Computed values

Crystal & Symmetry & Method & Result & experimental value \\
\hline
Li₂NbO₃ & #12 & DFT-HSE06 & electronic contribution to the dielectric constant 4.66; refractive index 2.16; refractive index anisotropy (Δn) 0.639; sub-gap reflectivity R 0.135; electronic polarizability αe 7.51 Å³ per formula unit & - \\
BaFeLa₂S₅ & #140 & r2SCAN+U and PBEsol+U & electronic contribution to the dielectric constant 9.92; ε_ionic 50.0; refractive index 3.15; refractive index anisotropy (Δn) 1.106; sub-gap reflectivity R 0.268; electronic polarizability αe 39.5 Å³ per formula unit & - \\
CaNbO2N & Pmc21 & DFT-r2SCAN & electronic contribution to the dielectric constant 6.21; ε_ionic 43.1; refractive index 2.49; refractive index anisotropy (Δn) 0.311; sub-gap reflectivity R 0.183; electronic polarizability αe 9.41 Å³ per formula unit & - \\
Cu₂SSe₂Zr & #12 & DFT-r2SCAN & electronic contribution to the dielectric constant 9.97; ε_ionic 4.94; refractive index 3.16; refractive index anisotropy (Δn) 0.488; sub-gap reflectivity R 0.269; electronic polarizability αe 22.0 Å³ per formula unit & - \\
TiSb(PO4)3 & R3c & DFT-HSE06 & electronic contribution to the dielectric constant 2.90; refractive index 1.70; refractive index anisotropy (Δn) 0.025; sub-gap reflectivity R 0.068; electronic polarizability αe 21.4 Å³ per formula unit & - \\
layered perovskite Ag₂La₂O₁₀Ti₃ & - & DFT-HSE06 & electronic contribution to the dielectric constant 5.00; refractive index 2.24; refractive index anisotropy (Δn) 0.017; sub-gap reflectivity R 0.146; electronic polarizability αe 28.9 Å³ per formula unit & - \\
Ge₃Se₄Sn & #6 & DFT-HSE06 & electronic contribution to the dielectric constant 13.0; refractive index 3.61; refractive index anisotropy (Δn) 0.214; sub-gap reflectivity R 0.321; electronic polarizability αe 37.5 Å³ per formula unit & - \\
BaMgO2 & P3121 & DFT-r2SCAN & electronic contribution to the dielectric constant 3.40; ε_ionic 8.77; refractive index 1.84; refractive index anisotropy (Δn) 0.021; sub-gap reflectivity R 0.088; electronic polarizability αe 7.21 Å³ per formula unit & - \\
ClNbO₈Pb₂Se₂ & #4 & DFT-HSE06 & electronic contribution to the dielectric constant 4.01; refractive index 2.00; refractive index anisotropy (Δn) 0.187; sub-gap reflectivity R 0.112; electronic polarizability αe 28.1 Å³ per formula unit & - \\
ZnTiTeO6 & P-31c & DFT-HSE06 & electronic contribution to the dielectric constant 4.33; refractive index 2.08; refractive index anisotropy (Δn) 0.290; sub-gap reflectivity R 0.123; electronic polarizability αe 12.6 Å³ per formula unit & - \\
AgCaFSe & #129 & DFT-r2SCAN & electronic contribution to the dielectric constant 5.44; ε_ionic 13.8; refractive index 2.33; refractive index anisotropy (Δn) 0.249; sub-gap reflectivity R 0.160; electronic polarizability αe 10.5 Å³ per formula unit & - \\
Al₂Se₂SrTe₂ & #66 & DFT-HSE06 & electronic contribution to the dielectric constant 5.63; refractive index 2.37; refractive index anisotropy (Δn) 0.304; sub-gap reflectivity R 0.166; electronic polarizability αe 30.5 Å³ per formula unit & - \\
AgBaSe₃Y & #63 & r2SCAN and r2SCAN+rVV10 & electronic contribution to the dielectric constant 6.58; ε_ionic 8.55; refractive index 2.57; refractive index anisotropy (Δn) 0.137; sub-gap reflectivity R 0.193; electronic polarizability αe 24.9 Å³ per formula unit & - \\
Tl2Mn(SO4)2·6H2O & P21/c & r2SCAN+U+rVV10 and HSE06 & electronic contribution to the dielectric constant 2.58; ε_ionic 5.57; refractive index 1.61; refractive index anisotropy (Δn) 0.019; sub-gap reflectivity R 0.054; electronic polarizability αe 27.5 Å³ per formula unit & refractive index 1.6084 (at 589 nm, greatest principal value), size of the birefringence 0.0223 (monoclinic Tutton's salt, single crystal, at 589 nm) \\
ZnO2 & Pa-3 & DFT-HSE06 & electronic contribution to the dielectric constant 3.48; refractive index 1.86; refractive index anisotropy (Δn) 0.000; sub-gap reflectivity R 0.091; electronic polarizability αe 3.12 Å³ per formula unit & - \\
NaNbS2 & P63/mmc & DFT-HSE06 & electronic contribution to the dielectric constant 10.5; refractive index 3.23; refractive index anisotropy (Δn) 1.371; sub-gap reflectivity R 0.278; electronic polarizability αe 13.0 Å³ per formula unit & - \\
CsAgUS3 & Cmcm & DFT-HSE06 & electronic contribution to the dielectric constant 5.28; refractive index 2.30; refractive index anisotropy (Δn) 0.452; sub-gap reflectivity R 0.155; electronic polarizability αe 22.9 Å³ per formula unit & - \\
CsMoN₃O₁₁ & #5 & DFT-HSE06 & electronic contribution to the dielectric constant 2.43; refractive index 1.56; refractive index anisotropy (Δn) 0.088; sub-gap reflectivity R 0.048; electronic polarizability αe 19.2 Å³ per formula unit & - \\
LiNdO₆Ti₂ & #26 & DFT-r2SCAN & electronic contribution to the dielectric constant 5.16; ε_ionic 30.2; refractive index 2.27; refractive index anisotropy (Δn) 0.093; sub-gap reflectivity R 0.151; electronic polarizability αe 15.6 Å³ per formula unit & - \\
AuLa₃O₆ & #10 & DFT-r2SCAN & electronic contribution to the dielectric constant 4.82; ε_ionic 13.5; refractive index 2.20; refractive index anisotropy (Δn) 0.263; sub-gap reflectivity R 0.140; electronic polarizability αe 20.8 Å³ per formula unit & - \\
Mg2CdS3 & Fdd2 & DFT-HSE06 & electronic contribution to the dielectric constant 4.16; refractive index 2.04; refractive index anisotropy (Δn) 0.002; sub-gap reflectivity R 0.117; electronic polarizability αe 17.3 Å³ per formula unit & - \\
Pb2HgCrO6 & P-1 & r2SCAN and r2SCAN+rVV10 & electronic contribution to the dielectric constant 5.01; ε_ionic 9.60; refractive index 2.24; refractive index anisotropy (Δn) 0.232; sub-gap reflectivity R 0.146; electronic polarizability αe 22.3 Å³ per formula unit & - \\
AlO₄P & #4 & DFT-r2SCAN & electronic contribution to the dielectric constant 2.09; ε_ionic 1.70; refractive index 1.45; refractive index anisotropy (Δn) 0.003; sub-gap reflectivity R 0.033; electronic polarizability αe 5.88 Å³ per formula unit & AlO4P (P3221): electronic permittivity 2.35 (along c, optical value quoted from Weber's handbook); AlO4P (berlinite): refractive index 1.529 (at 589 nm, single tabulated index) \\
FeO₆SbZr & #149 & DFT-HSE06 & electronic contribution to the dielectric constant 4.51; refractive index 2.12; refractive index anisotropy (Δn) 0.083; sub-gap reflectivity R 0.129; electronic polarizability αe 13.4 Å³ per formula unit & - \\
AsGa₂S₄ & #126 & DFT-HSE06 & electronic contribution to the dielectric constant 6.82; refractive index 2.61; refractive index anisotropy (Δn) 0.229; sub-gap reflectivity R 0.199; electronic polarizability αe 24.9 Å³ per formula unit & - \\
B₄FeO₇ & #11 & DFT-HSE06 & electronic contribution to the dielectric constant 3.16; refractive index 1.78; refractive index anisotropy (Δn) 0.038; sub-gap reflectivity R 0.078; electronic polarizability αe 9.23 Å³ per formula unit & - \\
TaRhSn & F-43m & DFT-HSE06 & electronic contribution to the dielectric constant 17.0; refractive index 4.13; refractive index anisotropy (Δn) 0.000; sub-gap reflectivity R 0.372; electronic polarizability αe 11.7 Å³ per formula unit & - \\
LaS₃Y & #62 & DFT-r2SCAN & electronic contribution to the dielectric constant 6.91; ε_ionic 11.8; refractive index 2.63; refractive index anisotropy (Δn) 0.037; sub-gap reflectivity R 0.201; electronic polarizability αe 18.6 Å³ per formula unit & - \\
Cu₂O₃ & #167 & DFT-HSE06 & electronic contribution to the dielectric constant 14.0; refractive index 3.74; refractive index anisotropy (Δn) 0.424; sub-gap reflectivity R 0.334; electronic polarizability αe 9.08 Å³ per formula unit & - \\
BaO₆V₂ & #14 & DFT-HSE06 & electronic contribution to the dielectric constant 4.55; refractive index 2.13; refractive index anisotropy (Δn) 0.330; sub-gap reflectivity R 0.131; electronic polarizability αe 15.5 Å³ per formula unit & - \\
elpasolite Cl₆Cs₂LiY & - & DFT-HSE06 & electronic contribution to the dielectric constant 2.82; refractive index 1.68; refractive index anisotropy (Δn) 0.000; sub-gap reflectivity R 0.064; electronic polarizability αe 25.3 Å³ per formula unit & refractive index 1.81 (at 305 nm) \\
orthorhombic GeS₂ & - & DFT-HSE06 & electronic contribution to the dielectric constant 4.63; refractive index 2.15; refractive index anisotropy (Δn) 0.184; sub-gap reflectivity R 0.134; electronic polarizability αe 9.94 Å³ per formula unit & refractive index 2.25 (orthorhombic, single crystal, least principal value, yellow light) \\